monoclinic soda ash by HSE06 => calculated band gap Eg 6.0 eV
Ti6TlPbN (P4mm) by LDA => calculated band gap Eg 0.0 eV
BaAgS₂ (C2/m) by HSE06 => calculated band gap Eg 1.7 eV
RbLi₂F₃ (Pbcn) by DD-r2SCANH with spin-orbit coupling => calculated band gap Eg 13.1 eV
Bi3IrS3 (R3) by HSE06 => calculated band gap Eg 0.3 eV
KAu₃Te₂ (P3̄m1) by HSEsol => calculated band gap Eg 1.4 eV
LiAlVO4 (Imma) by r²SCAN => calculated band gap Eg 0.7 eV
Cs₂NaInSb₂ (Ibam) by HSE06 => calculated band gap Eg 1.3 eV
CdPoO₃ (P2₁3) by HSE06 => calculated band gap Eg 3.7 eV
PbHSBr (C2/m) by HSE06 => calculated band gap Eg 2.9 eV
BeB₂O₄ (Cc), nonmagnetic calculation by r²SCAN => calculated band gap Eg 8.5 eV
LiAlS2 (Pna21) by an optimally tuned hybrid => calculated band gap Eg 6.5 eV
ε-molybdenum(VI) oxide by r2SCANh => calculated band gap Eg 3.2 eV; vs expt.: MoO3 (Pnma): band gap 2.9 eV
Bi2Ge2Se5 (P-3m1) by HSE06 with spin-orbit coupling => calculated band gap Eg 0.5 eV
Cs2In2ClF5 (I4mm) by HSE06 => calculated band gap Eg 4.0 eV
lead metastannate (R3̄) by HSE06 with spin-orbit coupling => calculated band gap Eg 4.2 eV; vs expt.: PbSnO3 (Fd-3m): band gap 2.8 eV (powder, UV-vis diffuse reflectance)